Relaxed structures from a DFT study of Mo on In's site in InSb (F-43m)

They can include metastable forms and reference structures, such as a clean host or a free molecule. Learned potentials proposed many of the starting structures, and made any amorphous part.

A periodic cell (In26MoSb27, charge -1, net moment 4 μB), relaxed in DD-RSH-CAM:
54
Lattice="9.7811 0 -9.7811 0 9.7811 -9.7811 9.7811 9.7811 0" pbc="T T T"
In 13.025 13.029 -19.502
In 16.328 16.315 -19.544
Sb 11.363 11.373 -17.96
Sb 18.035 17.933 -18.009
Sb 14.672 14.69 -17.932
In 16.368 19.546 -16.358
In 13.024 9.831 -16.313
In 9.834 13.042 -16.302
In 16.295 13.052 -16.297
In 13.058 16.316 -16.287
Sb 11.427 8.148 -14.679
Sb 8.161 11.414 -14.684
Sb 14.67 11.418 -14.672
Sb 11.418 14.692 -14.666
Sb 17.926 14.692 -14.675
Sb 14.672 17.991 -14.671
In 9.788 9.774 -13.05
In 16.287 16.317 -13.052
In 13.038 6.516 -13.024
In 16.317 9.83 -13.031
In 6.51 13.018 -13.042
In 19.518 13.047 -13.04
In 13.05 13.052 -13.043
In 9.789 16.311 -13.027
In 12.978 19.547 -12.984
Sb 11.415 4.863 -11.409
Sb 8.153 8.147 -11.409
Sb 14.693 8.15 -11.419
Sb 4.866 11.408 -11.397
Sb 11.414 11.411 -11.411
Sb 17.972 11.385 -11.393
Sb 8.138 14.666 -11.422
Sb 14.671 14.691 -11.408
Sb 11.315 17.936 -11.326
Mo 9.772 0.02 -9.787
In 9.782 6.499 -9.779
In 6.508 9.771 -9.776
In 13.054 9.771 -9.785
In 16.32 13.033 -9.833
In 9.78 13.052 -9.781
In 13.018 16.314 -9.791
Sb 11.41 8.147 -8.152
Sb 8.146 11.41 -8.151
Sb 14.696 11.406 -8.165
Sb 8.15 4.863 -8.148
Sb 4.871 8.149 -8.14
Sb 11.423 14.661 -8.14
In 6.527 6.516 -6.534
In 9.774 9.773 -6.511
In 13.055 13.017 -6.517
In 9.779 16.308 -6.528
Sb 4.89 4.886 -4.89
Sb 8.136 8.148 -4.88
Sb 11.4 11.412 -4.878

A periodic cell (In26MoSb27, charge -3), relaxed in DD-RSH-CAM:
54
Lattice="9.7811 0 -9.7811 0 9.7811 -9.7811 9.7811 9.7811 0" pbc="T T T"
In 13.045 13.011 -19.496
In 16.401 16.382 -19.492
Sb 18.198 18.171 -18.239
Sb 11.443 11.308 -17.902
Sb 14.688 14.716 -17.949
In 19.464 16.387 -16.433
In 16.425 19.465 -16.432
In 9.859 13.018 -16.307
In 16.299 13.079 -16.295
In 13.092 16.327 -16.268
Sb 11.394 8.11 -14.703
Sb 8.142 11.411 -14.713
Sb 14.669 11.431 -14.684
Sb 11.422 14.711 -14.667
Sb 17.962 14.71 -14.682
Sb 14.688 18.045 -14.673
In 9.79 9.79 -13.075
In 16.271 16.31 -13.083
In 13.022 6.508 -13.03
In 6.534 13.025 -13.039
In 19.481 12.977 -13.029
In 13.067 13.079 -13.045
In 9.868 16.373 -12.966
In 12.927 19.467 -12.938
Sb 11.407 4.832 -11.42
Sb 8.154 8.149 -11.424
Sb 14.691 8.125 -11.415
Sb 17.991 11.198 -11.398
Sb 4.862 11.408 -11.432
Sb 11.419 11.421 -11.419
Sb 8.142 14.703 -11.435
Sb 14.688 14.704 -11.382
Sb 11.121 18.163 -11.174
In 16.353 12.957 -9.888
In 12.927 16.386 -9.896
Mo 9.838 0.276 -9.752
In 9.789 6.493 -9.787
In 6.503 9.787 -9.786
In 13.074 9.789 -9.784
In 9.785 13.085 -9.787
Sb 8.156 4.829 -8.172
Sb 4.872 8.11 -8.182
Sb 11.42 8.148 -8.152
Sb 8.153 11.42 -8.153
Sb 14.715 11.416 -8.149
Sb 11.43 14.708 -8.149
In 6.545 6.504 -6.557
In 3.302 9.748 -6.491
In 9.789 9.79 -6.497
In 13.043 13.034 -6.545
Sb 4.897 4.887 -4.899
Sb 8.159 8.12 -4.886
Sb 11.436 11.419 -4.871
In 6.495 9.781 -3.302

A periodic cell (In26MoSb27, charge -2, net moment 1 μB), relaxed in DD-RSH-CAM:
54
Lattice="9.7811 0 -9.7811 0 9.7811 -9.7811 9.7811 9.7811 0" pbc="T T T"
In 13.036 13.015 -19.51
In 16.374 16.36 -19.519
Sb 18.126 18.096 -18.143
Sb 11.388 11.314 -17.962
Sb 14.688 14.702 -17.949
In 19.51 16.365 -16.383
In 16.394 19.507 -16.396
In 9.851 13.023 -16.317
In 16.306 13.067 -16.304
In 13.081 16.323 -16.282
Sb 11.415 8.136 -14.697
Sb 8.153 11.42 -14.703
Sb 14.675 11.43 -14.681
Sb 11.42 14.703 -14.669
Sb 17.953 14.701 -14.686
Sb 14.684 18.017 -14.676
In 9.79 9.787 -13.071
In 16.3 9.802 -13.059
In 16.284 16.316 -13.072
In 13.033 6.518 -13.036
In 6.529 13.032 -13.045
In 19.51 13.006 -13.03
In 13.059 13.068 -13.045
In 9.842 16.357 -12.991
In 12.962 19.507 -12.969
Sb 11.417 4.855 -11.42
Sb 14.691 8.14 -11.422
Sb 8.161 8.15 -11.421
Sb 17.995 11.272 -11.38
Sb 4.875 11.415 -11.423
Sb 11.419 11.416 -11.421
Sb 8.147 14.691 -11.432
Sb 14.677 14.7 -11.396
Sb 11.213 18.096 -11.239
In 16.341 12.996 -9.854
Mo 9.804 0.147 -9.776
In 9.79 6.498 -9.787
In 6.51 9.783 -9.789
In 13.067 9.785 -9.788
In 9.785 13.069 -9.79
In 12.97 16.366 -9.849
Sb 8.157 4.854 -8.16
Sb 4.881 8.134 -8.164
Sb 11.419 8.15 -8.157
Sb 8.155 11.415 -8.158
Sb 14.701 11.419 -8.157
Sb 11.423 14.691 -8.152
In 6.539 6.516 -6.544
In 3.278 9.794 -6.52
In 9.787 9.786 -6.508
In 13.048 13.039 -6.536
Sb 4.897 4.893 -4.899
Sb 8.154 8.138 -4.887
Sb 11.424 11.422 -4.882

A periodic cell (In26MoSb27, charge -2, net moment 3 μB), relaxed in DD-RSH-CAM with forces of up to 0.14 eV/Å left:
54
Lattice="9.7811 0 -9.7811 0 9.7811 -9.7811 9.7811 9.7811 0" pbc="T T T"
In 13.064 13.059 -19.522
Sb 18.208 17.907 -18.186
Sb 11.383 11.437 -17.961
Sb 14.682 14.725 -17.919
In 16.48 19.417 -16.482
In 13.015 9.843 -16.341
In 9.834 13.069 -16.284
In 16.296 13.053 -16.303
In 13.112 16.378 -16.249
Sb 11.423 8.157 -14.701
Sb 8.147 11.397 -14.742
Sb 14.68 11.4 -14.679
Sb 11.447 14.726 -14.673
Sb 17.91 14.73 -14.694
Sb 14.684 18.124 -14.675
In 9.78 9.797 -13.074
In 6.496 12.975 -13.075
In 13.06 13.053 -13.059
In 19.527 13.08 -13.077
In 16.253 16.377 -13.104
In 13.052 6.543 -13.038
In 16.347 9.838 -13.015
In 9.798 16.295 -13.01
In 12.869 19.417 -12.889
Sb 8.116 14.626 -11.46
Sb 11.425 4.887 -11.422
Sb 8.154 8.158 -11.425
Sb 14.714 8.159 -11.412
Sb 4.828 11.391 -11.431
Sb 11.422 11.414 -11.425
Sb 17.969 11.452 -11.406
Sb 14.669 14.728 -11.441
Sb 11.159 17.907 -11.167
Mo 9.785 0.119 -9.794
In 9.792 6.523 -9.786
In 6.503 9.796 -9.8
In 13.073 9.797 -9.782
In 9.785 13.059 -9.793
In 16.295 13.069 -9.836
In 6.577 16.302 -9.771
In 13.005 16.305 -9.794
Sb 8.155 4.887 -8.155
Sb 4.87 8.16 -8.16
Sb 8.151 11.414 -8.158
Sb 14.747 11.396 -8.155
Sb 11.428 8.16 -8.15
Sb 11.456 14.624 -8.125
In 9.792 16.298 -6.563
In 6.533 6.543 -6.533
In 9.795 9.798 -6.506
In 13.079 12.977 -6.508
Sb 4.897 4.896 -4.901
Sb 8.162 8.157 -4.872
Sb 11.424 11.403 -4.841
